Simulation summary

| Formula | Space group | Case | Theory | Remark | Result | experiment |
|---|---|---|---|---|---|---|
| CdZn4S3Se2 | R3m | on the lattice of MgZn4S3Se2 | DFT (PBEsol) | without LO-TO splitting | top optical phonon 343 cm-1 | - |
| YScAl2O6 | R-3 | - | r2SCAN meta-GGA | - | energy of formation -3.4 eV/atom | - |
| Mg4HgSe2Te3 | Imm2 | - | r2SCAN meta-GGA | without LO-TO splitting | top optical phonon 296 cm-1 | - |
| Nb3Te | Pm-3n | - | r²SCAN-L | - | volume 18 Å³/atom | - |
| Sn4AsI3Br2 | C2/m | - | GW (G0W0 from HSE06) | - | calculated band gap 1.0 eV | - |
| AgInGa4S4Se4 | P-42m | +1.5% shear strain between [110] and [001] | HSE06 hybrid DFT | without LO-TO splitting | top optical phonon 356 cm-1 | - |
| RbK4AuSb2 | R-3m | - | vdW-DF3-opt1 | - | energy of formation -0.5 eV/atom | - |
| MgCdSe2 | P-4m2 | on the lattice of MgCdS2 | r2SCAN meta-GGA | - | mean distance to the nearest neighbour 2.486 Å; mean distance from the Se site to its 4 nearest neighbours 2.499 Å | - |
| RbLi5H4At2 | C222 | - | DFT (PBEsol) | - | hole mass (harmonic mean over directions) 1.136 m_e | - |
| Sn2CuO2Cl2 | C2/m | - | r²SCAN+rVV10 | - | largest spin moment on one atom 0.640 μB | - |
| Sr2ZnSe2F2 | P-4m2 | - | GW (G0W0 from r²SCAN) | - | calculated band gap 3.8 eV | - |
| TaCu5Al4 | P4/mmm | - | HSE06 hybrid DFT | - | calculated band gap 0.0 eV | - |
| Sn2Si2Ge | R3m | -2.4% uniaxial strain along [0001] | r2SCAN meta-GGA | - | density of states within about 0.2 eV of the Fermi level 0.031 states/eV per atom; energy relative to the unstrained cell 6.219 meV/atom; uniaxial stress, positive in tension -3.158 GPa | - |
| In3Al3N2As4 | P3m1 | - | DFT (PBEsol) | - | bulk modulus 79 GPa | - |
| MgTe (magnesium telluride) | F-43m | +2% uniaxial strain along [001], other dimensions held | evGW@r²SCAN | - | calculated band gap 4.3 eV | unstrained MgTe (F-43m): band gap = 3.6 eV |
| Pb3Ga3Ge2SbO14 | P321 | - | r2SCAN meta-GGA | - | calculated smallest direct gap 3.265 eV | - |